Calculated properties

optB88-vdW run on Pt2Si (P31m) finished: density of states within about 0.4 eV of the Fermi level = 0.190 states/eV per atom
PBEsol run on trigonal chromium molybdenum tungsten nitride Cr₄MoW₃N₈ (P3̄m1) (remark: doubtful) finished: density = 11.23 g/cm³, mean distance to the nearest neighbour = 2.059 Å, lattice constant a = 5.542 Å, lattice constant c = 5.381 Å, mean distance from Mo to its 6 nearest neighbours = 2.159 Å, mean distance from W to its 6 nearest neighbours = 2.153 Å
WC run on orthorhombic gallium sulfide GaS (Pnnm) (remark: doubtful: it includes the strain energy of another functional's geometry) finished: formation energy = -0.60 eV/atom [lab value: GaS (P63/mmc): formation enthalpy -194.1 kJ/mol (298 K)]
LDA run on rhombohedral Ru-Cu-Al compound Ru₃Cu₃Al₂ (R3̄m) finished: lattice constant a = 4.150 Å, lattice constant c = 19.88 Å
optB86b-vdW run on trigonal MoNbSSe₃ (P3m1) (remark: doubtful) finished: density of states within about 0.4 eV of the Fermi level = 0.377 states/eV per atom
PBEsol+D3 run on CsCl-type RbI (Pm-3m), (110) surface, 18.5 Å film finished: ionization potential = 4.76 eV [lab value: RbI (Fm-3m): ionisation energy 7.3 eV (photoemission threshold)]
PBEsol run on SrCl2 (Pnnm) finished: volume = 32.6 Å³/atom [lab value: SrCl2 (Fm-3m): volume 28.23 Å³/atom (diffraction)]
GLLB-SC run on orthorhombic ZnCd₂S₂Se(010) surface (Imm2), t_film = 6.2 Å finished: calculated band gap = 2.89 eV
SevenNet-0 (machine-learned potential) run on orthorhombic tungsten molybdenum silicide W₂MoSi₆(001) surface (C222), t_film = 13.2 Å finished: surface energy = 1.09 J/m2
PBE run on InGa2Al3N6 (Cm) finished: lattice constant a = 11.92 Å, lattice constant b = 3.222 Å, lattice constant c = 7.658 Å, β of the conventional cell = 104.9 °
rSCAN run on vacancy-ordered double perovskite Rb2WCl6 (Fm-3m) (remark: doubtful) finished: density of states within about 0.4 eV of the Fermi level = 0.778 states/eV per atom
PBEsol run on SrPbTi2O6 (I-42m) finished: density = 6.770 g/cm³, mean distance to the nearest neighbour = 2.097 Å, lattice constant a = 5.518 Å, lattice constant c = 7.840 Å, mean distance from Sr to its 12 nearest neighbours = 2.765 Å, mean distance from Pb to its 12 nearest neighbours = 2.765 Å
PBEsol run on monoclinic magnesium titanium oxide MgTiO₃ (C2/m) finished: static dielectric constant = 25.3 [lab value: MgTiO3 (R-3): static permittivity 17 (ceramic, at 5 GHz)]
SevenNet-0 (machine-learned potential) run on hexagonal Si₂CGe(101̄0) surface (P6₃mc), t_film = 14.7 Å finished: surface energy = 0.38 J/m2
HSE06 run on monoclinic zinc cadmium mercury telluride Zn₂CdHg₃Te₆(010) surface (Cm), t_film = 13.4 Å finished: ionization potential = 5.59 eV
PBEsol run on trigonal ordered In₀.₅Al₀.₅Sb (P3m1), point defect Si_Sb (site 5 of 6), 1 of 18 replaced finished: lattice constant a = 4.463 Å, lattice constant c = 21.84 Å, mean distance from the doped site to its 4 nearest neighbours = 2.515 Å, change in volume per atom = -1.539 %
PBE+D3(BJ) run on monoclinic In₂Sb₂Se₃Te₃ (Cm) finished: lattice constant a = 19.38 Å, lattice constant b = 4.148 Å, lattice constant c = 7.097 Å, density = 6.448 g/cm³, mean distance to the nearest neighbour = 2.815 Å, β of the conventional cell = 99.36 °
LDA run on TaMoSe4 (Cm) finished: density of states within about 0.2 eV of the Fermi level = 0.584 states/eV per atom
LAK run on indium nitride InN, thin (110)-oriented layer, ≈11 Å thick, In → Ga substitution at the outermost In sites finished: electron affinity = 5.09 eV
PBE+D3(BJ) run on monoclinic BiSb₃SeTe₅ (Cm) finished: lattice constant a = 7.382 Å, lattice constant b = 4.262 Å, lattice constant c = 19.91 Å
rVV10 run on t-HfO₂(100) surface, t_film = 7.2 Å finished: calculated smallest direct gap = 3.684 eV [lab value: bulk HfO2 (phase not stated): smallest direct gap 5.9 eV]
r2SCAN run on Mg4ZnO5 (I4/m) finished: calculated widest gap near the Fermi level = 3.857 eV, calculated gap between filled and empty levels = 3.857 eV
r²SCAN+D4 run on monoclinic ordered Na₀.₅Li₀.₅Ga₄ (C2/m), neutral point defect V_Ga (site 4 of 4), cell size N_atoms = 30 finished: density of states within about 0.4 eV of the Fermi level = 0.254 states/eV per atom
PBEsol run on CSi4 (C2/m), (010) surface, 7.0 Å film finished: density of states within about 0.2 eV of the Fermi level = 0.160 states/eV per atom